First-principles data

r²SCAN run on O2Si in P6_322, -1.6% uniaxial strain along [11-20] finished: calculated band gap = 6.19 eV [measured: unstrained O2Si (amorphous, fused silica): band gap = 9.0 eV (298 K)]
r²SCAN run on ordered In0.75Ga0.25Sb in P-4m2 finished: calculated band gap = 0.00 eV
GGA-PBEsol run on AlBa2GeP in P2_1/m (remark: doubtful: the gap is so narrow that the bands may be crossed or inverted) finished: calculated band gap = 0.14 eV
AM05 run on Au3W in Pmmn finished: calculated band gap = 0.00 eV
BEEF-vdW run on AlCd3In2 in Cmmm, -1.2% biaxial strain in the (001) plane finished: calculated band gap = 0.00 eV
B3LYP run on ordered In0.625Ga0.375P0.5As0.5 in Cm, +0.5% biaxial strain in the (010) plane finished: calculated band gap = 1.21 eV
r2SCAN50 run on CdCu2Se2SiTe2 in Fmm2, -1.5% biaxial strain in the (100) plane finished: calculated band gap = 3.53 eV
M08-SO run on ordered Mg0.5Cd0.25Zn0.25Te in I-42m, -2% biaxial strain in the (001) plane finished: calculated band gap = 3.67 eV
evGW@r2SCAN run on Ag3C6K2Na in C2/m finished: calculated band gap = 4.30 eV
HSE06+D3 run on TiS3 in P21/m finished: calculated band gap = 1.05 eV [measured: optical gap = 1.0 eV (rounded literature value)]
vdW-DF2 run on HfNi7 in P-6m2, +3.6% shear strain between [1-100] and [0001] finished: calculated band gap = 0.00 eV
N12 run on Se2Si in Ibam, -0.75% uniaxial strain along [100] finished: calculated band gap = 2.04 eV [measured: unstrained Se2Si (phase not stated): band gap = 2.4 eV]
r²SCAN run on In2Al5As6P in R3m finished: calculated band gap = 1.39 eV
r²SCAN run on AlFeSi2 in Cmcm finished: calculated band gap = 0.00 eV
GGA-PBEsol run on Ca3CoMn2P6Ru3 in F222 finished: calculated band gap = 0.00 eV
GLLB-SC run on C2H6Hg in P2_1/c finished: calculated band gap = 6.92 eV
HSE run on AgGa in Pm-3m finished: calculated band gap = 0.00 eV
HSE12s run on HfS6TiV in P3m1 finished: calculated band gap = 0.48 eV
HSE run on CoMoPt in P2_1/m finished: calculated band gap = 0.00 eV
HSE run on Al4Ga2LuP7 in Imm2 finished: calculated band gap = 1.74 eV
LDA run on Mn4N in Pm-3m, +0.8% uniaxial strain along [111] finished: calculated band gap = 0.00 eV
HSE run on CV in P6_3/mmc, started as NiAs type finished: calculated band gap = 0.00 eV [measured: CV (NaCl type, Fm-3m): band gap = 0 eV (a metal, no gap)]
PBEsol+DMFT run on FeNi4Os in Pmmm finished: calculated band gap = 0.00 eV
LAK run on La2GaAl2Pb in P-6m2 finished: calculated band gap = 0.00 eV
GGA-PBEsol run on CrFe3Ti4 in P4/mmm finished: calculated band gap = 0.00 eV
rVV10 run on C30H18 in C2/c, at 2 GPa finished: calculated band gap = 1.00 eV
vdW-DF run on Ga2In4SSe5 in P3m1, at 2 GPa finished: calculated band gap = 0.60 eV
BLYP run on Te in P3_121, -1.2% uniaxial strain along [0001] finished: calculated band gap = 0.53 eV [measured: unstrained Te (hexagonal, P3121): band gap = 0.32 eV (electrical conductivity)]
r²SCAN run on ordered Hg0.25Zn0.75S0.25Te0.75 in R3m, +1.5% biaxial strain in the (0001) plane, other dimensions held (remark: doubtful: the gap is so narrow that the bands may be crossed or inverted) finished: calculated band gap = 0.14 eV
r2SCAN+rVV10 run on C16H4Cl4N4 in P-1, +1% biaxial strain in the (001) plane, other dimensions held finished: calculated band gap = 1.72 eV
mBEEF run on 1T-SiTe2 in P-3m1 finished: calculated band gap = 0.00 eV
HSE run on RbNa5As2 in Immm, -1% biaxial strain in the (010) plane finished: calculated band gap = 0.34 eV